compound & symmetry & system & functional & remark & volume per atom [Å³ per atom] & observed \\
\hline
MgCu2SiSe4 & Pmn21 & -1% uniaxial strain along [010] & HSE06 hybrid DFT & - & 22.2 & unstrained MgCu2SiSe4 (Pmn21): volume 21.98 Å³/atom (293 K, diffraction) \\
scheelite CaWO$_{4}$ & - & - & PET-OMat-S (machine-learned potential) & - & 13.6 & volume 13.03 Å³/atom (diffraction) \\
Nb2Co5NiAl4 & I4/mmm & - & PET-OMat-S (machine-learned potential) & - & 12.5 & - \\
Zn4Cd6SeSTe8 & P1, triclinic & -0.5% equibiaxial strain in (001) & MACE-MPA-0 (machine-learned potential) & - & 31.8 & - \\
HfPd9Ga2 & P4/mmm & - & HSE06 hybrid DFT & - & 15.1 & - \\
ZrPt2S2Se4 & Cm & - & PET-OMat-S+D3(BJ) (machine-learned potential) & - & 20.8 & - \\
Cd$_{3}$Pb$_{4}$S$_{3}$Se$_{4}$ & R3m & - & SevenNet-0 (machine-learned potential) & - & 25.8 & - \\
calcium fluosilicate & No. 148 & uniaxial strain ε = +2% along [0001] & DFT (PBEsol) & doubtful: the pseudopotential, basis or grid may have caused an error & 13.9 & - \\